Simulation summary

LDA predicts that fluorite-type lutetium dihydride [Fm-3m] has an average volume per atom of 9.9 Å^3/atom. In experiments on it, the volume is 10.62 Å³/atom (diffraction). SevenNet-0 (machine-learned potential) gives wurtzite aluminum antimonide (starting prototype: wurtzite) an average volume per atom of 30.3 Å^3/atom. In the lab, AlSb (F-43m) shows a volume of 28.86 Å³/atom (diffraction). PBE gives Ca3SbVO7 [I4mm] an average volume per atom of 13.1 Å^3/atom. PBE gives B3Al2Sb5 [C2] an average volume per atom of 22.6 Å^3/atom. PBE+D3(BJ) predicts that Zn2AsI [P3m1] has an average volume per atom of 27.1 Å^3/atom. PBEsol gives GePb3C3Sn [R3m] an average volume per atom of 20.6 Å^3/atom. PBE predicts that VTi2HfN4 [P2/m] has an average volume per atom of 10.1 Å^3/atom. PW91 predicts that Rh3Te8 [R-3] (uniaxial strain ε = -0.75% along [1-100]) has an average volume per atom of 25.3 Å^3/atom. PET-OMat-S (machine-learned potential) gives Si3GeSn2 [Imm2] (uniaxial strain ε = -2% along [010]) an average volume per atom of 25.4 Å^3/atom. MACE-MPA-0 (machine-learned potential) predicts that GaScLa2O6 [Fm-3m] has an average volume per atom of 12.7 Å^3/atom. r2SCAN predicts that NbCrF6 [I4/mmm] ((001) plane strained biaxially by +4.5%) has an average volume per atom of 18.3 Å^3/atom. Experiment gives unstrained NbCrF6 (I4/mmm) a volume of 16.22 Å³/atom (293 K, diffraction). PBEsol gives AlScN2 [R-3m] an average volume per atom of 9.8 Å^3/atom. GFN1-xTB (tight binding) gives SnSi7C8 [Cm] (pressure: 9 GPa) an average volume per atom of 11.0 Å^3/atom. PET-OMat-S (machine-learned potential) predicts that AlFeLa2O6 [R-3] ((0001) plane strained biaxially by -0.8%) has an average volume per atom of 11.4 Å^3/atom. PET-OMat-S (machine-learned potential) gives Al2BiTiO6 [R3] an average volume per atom of 10.6 Å^3/atom. PET-MAD-S 1.6 (machine-learned potential) predicts that BaSr2Nb3O9 [P4/mmm] (-0.75% biaxial strain in the (001) plane) has an average volume per atom of 13.2 Å^3/atom. PET-OMAD-S (machine-learned potential) gives Bi (bismuth) [Im-3m] an average volume per atom of 29.9 Å^3/atom. In experiments on Bi (R-3m), the volume is 35.39 Å³/atom (diffraction). WC gives Ga2AlN3 [Cmc21] (uniaxial strain ε = +1.2% along [010]) an average volume per atom of 11.3 Å^3/atom. SCAN predicts that Ga2AsBi [P-4m2] (pressure: 1 GPa) (remark: doubtful: the cells may differ in a second way, such as a distortion that only some of them made, so their differences needn't come from the stated change) has an average volume per atom of 22.0 Å^3/atom. PBEsol predicts that GeSi7 [Cm] (+3.6% biaxial strain in the (001) plane) has an average volume per atom of 21.4 Å^3/atom. PET-OMat-S (machine-learned potential) predicts that B2Te5 [I4/m] has an average volume per atom of 28.7 Å^3/atom. PBEsol gives SnGaMn6 [P-6m2] (ferromagnetic configuration) an average volume per atom of 12.4 Å^3/atom. PBE+D3(BJ) gives AsP2 [P21/m] an average volume per atom of 17.4 Å^3/atom. GFN1-xTB (tight binding) gives MoWS3Se [Cm] ((100) plane strained biaxially by +1.5%) (remark: doubtful: it relaxed to a cell whose proportions differ from the given one's by over 8%) an average volume per atom of 18.0 Å^3/atom.